compound & space group & system & measured & method & remark & result \\
\hline
tetragonal FePtNi6 & #123 & +1.12% shear deformation between [100] and [001] & - & PBEsol & - & net magnetic moment μ 0.87 μB per atom \\
PbPtCo2O4 & P2/m & - & - & r2SCAN & - & calculated band gap E_g 0.00 eV \\
MgHgBr4 & P-4m2 & - & - & PBE+D3(BJ) & - & calculated direct gap E_g,dir 2.059 eV \\
tetragonal NbN & #109 & - & NbN (hexagonal epsilon, P63/mmc): shear modulus 201 GPa (ceramic, 300 K, ultrasonic measurements); NbN (hexagonal): Young's modulus 480 GPa & PET-OMAD-S (machine-learned potential) & - & arithmetic mean of the Voigt and Reuss shear moduli 184.1 GPa; VRH-averaged elastic modulus E 457.0 GPa; C11 582.4 GPa; C12 171.3 GPa; C13 152.3 GPa; C33 534.5 GPa \\
trigonal CoNiCu2 & #156 & - & - & r2SCAN & - & net magnetic moment μ 0.57 μB per atom \\
cubic Pb3SnO & #221 & - & - & PBEsol & - & bulk elastic modulus 61 GPa \\
tetragonal GeSb2Te4 & #119 & - & - & SevenNet-0 (machine-learned potential) & - & volume per atom 32.5 Å³ per atom \\
Zr5C2N3 & R-3m & on the lattice of Nb5C2N3 & - & PBE & doubtful & DOS near E_F (about ±0.2 eV) 0.227 states/eV per atom \\
tetragonal BaSrMo2O6 & #123 & ε_biax = +2% in the (110) plane & - & PBEsol & doubtful & E_strain 10.23 meV per atom \\
trigonal Hf3SnS8 & #164 & ε_biax = +1% in the (0001) plane & - & PBE+D3(BJ) & - & hole effective mass (harmonic mean over directions) 0.706 m0; E_strain 2.081 meV per atom; average in-plane stress (σ_xx + σ_yy)/2 (tensile > 0) 1.605 GPa \\
MnFe2Co2Ni7 & Amm2 & -3.6% biaxial strain in the (001) plane, other dimensions held & - & SevenNet-0 (machine-learned potential) & - & E_strain 34.55 meV per atom; average in-plane stress (σ_xx + σ_yy)/2 (tensile > 0) -15.84 GPa \\
trigonal MgGe3Zn2O6 & #156 & with the lattice vectors of MgSn3Zn2O6 & - & PBEsol & - & average electron effective mass 0.60 m0 \\
monoclinic CdNi4O7 & #15 & - & - & PBE+U & - & volume per atom 13.2 Å³ per atom \\
tetragonal Mn2CoGaN & #123 & +6.75% shear deformation between [100] and [001] & - & PBE & - & DOS near E_F (about ±0.2 eV) 0.869 states/eV per atom; DOS spin polarization near E_F -4.85 %; largest atomic spin magnetic moment 1.514 μ_B; E_strain 11.99 meV per atom \\
rhombohedral NaNbN2 & #166 & +2% [1-100] uniaxial strain, lateral dimensions fixed & - & PBE0@PBE & - & calculated direct gap E_g,dir 3.006 eV \\
Ti3C2Si & P63/mmc & +2.4% biaxial strain in the (0001) plane & - & PBE & - & DOS near E_F (about ±0.4 eV) 0.310 states/eV per atom \\
tetragonal Fe2CoNi & #123 & ε_[100] = -1.5%, uniaxial & - & MEAM (force field) & - & volume per atom 11.4 Å³ per atom \\
tetragonal CaSrO4 & #97 & ε_[001] = -1.5%, uniaxial & - & r2SCAN & - & E_strain 1.997 meV per atom; uniaxial tensile stress (negative in compression) -3.394 GPa \\
hessite (Ag2Te) & - & ε_biax = +1.6% in the (010) plane & - & r2SCAN & - & maximum distance from Te to its first-shell neighbors 3.173 Å; (010) out-of-plane strain -1.755 % \\
tetragonal Ba2CaTa3O9 & #123 & with the lattice vectors of Sr2CaTa3O9 & - & PBE & doubtful & DOS near E_F (about ±0.4 eV) 0.216 states/eV per atom \\
anatase IrO2 & I41/amd & - & - & MACE-MPA-0 (machine-learned potential) & - & arithmetic mean of the Voigt and Reuss shear moduli 38.78 GPa; VRH-averaged elastic modulus E 108.2 GPa; energy relative to the rutile phase 247.6 meV per atom; polycrystalline Poisson's ratio ν (Hill average) 0.395; polycrystalline longitudinal elastic wave velocity v_l 4.805 km s⁻¹; speed of sound (shear waves, polycrystal) 2.004 km s⁻¹ \\
diamond (C) & - & - & smallest direct gap 7.4 eV (diamond, 300 K) & WC & - & calculated direct gap E_g,dir 5.584 eV \\
rhombohedral LaAl2BiO6 & #155 & - & - & PBE & - & hole effective mass (harmonic mean over directions) 1.867 m0 \\
Y2Sc3GaN6 & P3m1 & - & - & PBEsol & - & formation energy per atom -1.64 eV atom⁻¹ \\
CsRbCl2 & P-3m1 & +3% biaxial strain in the (0001) plane & - & r2SCAN & - & calculated band gap E_g 5.46 eV \\
trigonal SrGaAl2Si & #164 & - & - & r2SCAN+SOC & - & DOS near E_F (about ±0.2 eV) 0.294 states/eV per atom \\
orthorhombic MnZnTiO4 & #74 & ε_[001] = -1.5%, uniaxial & - & LDA & - & DOS near E_F (about ±0.4 eV) 0.332 states/eV per atom; DOS spin polarization near E_F 44.41 %; largest atomic spin magnetic moment 4.454 μ_B \\
Ge2N2O & Cmc21 & -0.5% biaxial strain in the (001) plane & - & PBE & - & hole effective mass (harmonic mean over directions) 1.504 m0; E_strain 0.416 meV per atom; average in-plane stress (σ_xx + σ_yy)/2 (tensile > 0) -0.926 GPa \\
Mg2LaTaO6 & R-3 & +2% biaxial strain in the (0001) plane & - & PBEsol & doubtful & hole effective mass (harmonic mean over directions) 1.341 m0 \\
orthorhombic KInCr2F10 & #51 & - & - & PBE+U & - & net magnetic moment μ 0.00 μB per atom \\
K2Mn4Zn2O7 & P42/mnm & - & - & r2SCAN & - & largest atomic spin magnetic moment 4.370 μ_B \\
CdHgS2 & P3m1 & - & - & Stillinger-Weber (force field) & - & bulk elastic modulus 65 GPa \\